DFT results

With SCAN, we obtain for AlFeO3 [R3c] (remark: not the ground state) a highest spin magnetic moment among all atomic sites of 4.143 μ_B.
Calculations on Ba2ZrPbO6 [Fm-3m] with MACE-MPA-0 (machine-learned potential) yield a formation energy per atom of -2.6 eV per atom.
With PBEsol, we obtain for HfZr2SiO8 [Amm2] a conduction-band effective mass of 0.78 m₀.
With GFN1-xTB (tight binding), we obtain for ordered Si0.5Ge0.25Sn0.25 [P-4m2] (-3% uniaxial strain along [001], other dimensions held) (remark: without LO-TO splitting) a top zone-centre optical mode of 366 cm⁻¹.
With PBE+D3(BJ), we obtain for BaGeAs2 [P3m1] an average volume per atom of 33 Å³/atom.
Calculations on Hf3Co3Ge2Si [P-6] with LAK (remark: doubtful) yield a magnetic moment per atom of 0.4 μ_B/atom.
Calculations on wurtzite ZnS [P63mc] with revPBE+D3 yield an average volume per atom of 20 Å³/atom. Experimentally, it has a volume of 19.81 Å³/atom (diffraction).
With SevenNet-l3i5 (machine-learned potential), we obtain for K2TaNbO6 [Pmm2] a formation energy per atom of -2.6 eV per atom.
Calculations on CuBiSCl2 [Cmcm] (-1% uniaxial strain along [010]) with PBE yield an average volume per atom of 23 Å³/atom. Experimentally, unstrained CuBiSCl2 (Cmcm) has a volume of 21.81 Å³/atom (diffraction).
With r2SCAN, we obtain for ScAlGa2O6 [R3] an average volume per atom of 10 Å³/atom.
Calculations on WSiC2 [R3m] with PBEsol yield a formation energy per atom of 0.3 eV per atom.
With WC, we obtain for PbHgS2 [P3m1] a harmonic mean of the directional hole effective masses of 0.653 m₀, a c11 of 67.02 GPa, a c12 of 44.26 GPa, a c13 of 40.00 GPa and a c33 of 76.68 GPa.
With rSCAN, we obtain for Pb3PSb [P2] (P2 order) (remark: doubtful: it includes the strain energy of another functional's geometry) an energy per atom referenced to the Pmm2 atomic arrangement of 17.44 meV atom⁻¹.
With PW91, we obtain for RuIr [P4/mmm] an average volume per atom of 14 Å³/atom.
Calculations on ScAlN2 [P-4m2] with PBE yield a theoretical lowest direct bandgap of 2.943 eV.
With PBE, we obtain for Lu3AlO6 [Pm] a conduction-band effective mass of 0.35 m₀.
Calculations on wurtzite ZnO [P63mc] (-1% uniaxial strain along [1-100]) with r²SCAN+D3(BJ)-ATM yield an average volume per atom of 12 Å³/atom. When unstrained ZnO (P63mc) is measured, the volume is 11.90 Å³/atom (298 K, diffraction).
Calculations on ZrTi5 [P-6m2] (at 10 GPa) with PBEsol yield an average volume per atom of 16 Å³/atom.
Calculations on a sheet of Mo2ReS3Se3 (-1% biaxial strain in its plane) with PBE yield an avg. NN distance r_NN of 2.436 Å, a thickness between the outermost atoms of 3.451 Å, a minimum first-shell coordination distance d_min of Re of 2.400 Å and a largest Re–ligand distance in the first coordination shell of 2.541 Å.
Calculations on rhombohedral BiFeO3 [R3c] with PBEsol yield a unit cell dimension a of 5.545 Å, a lattice parameter c of 13.63 Å, a theoretical density of 8.586 g/cm^3, an avg. NN distance r_NN of 2.011 Å, a minimum first-shell coordination distance d_min of O of 1.936 Å and a largest O–ligand distance in the first coordination shell of 2.439 Å. Experiment gives BiFeO3 (R3c) a = 5.58, c = 13.867 Å (rhombohedrally distorted perovskite, bulk, hexagonal axes) and a density of 8.38 g/cm³ (bulk).
With r2SCAN, we obtain for alpha-NaAlO2 [R-3m] (remark: doubtful) a harmonic mean of the directional hole effective masses of 2.272 m₀.
With PBE, we obtain for IrCo2 [P-3m1] (at 20 GPa) (remark: not the ground state) a theoretical band-gap energy of 0.0 eV.
With vdW-DF-C09, we obtain for ordered Sn0.2Si0.8C [P3m1] (+0.75% biaxial strain in the (0001) plane) a harmonic mean of the directional hole effective masses of 0.576 m₀.
With MS2, we obtain for VNbSe4 [Cmmm] (-1% biaxial strain in the (001) plane) a near-Fermi-level density of states (DOS, window half-width ≈ 0.2 eV) of 0.541 states/eV per atom, a spin polarization around the Fermi energy of 42.36 % and a highest spin magnetic moment among all atomic sites of 1.428 μ_B.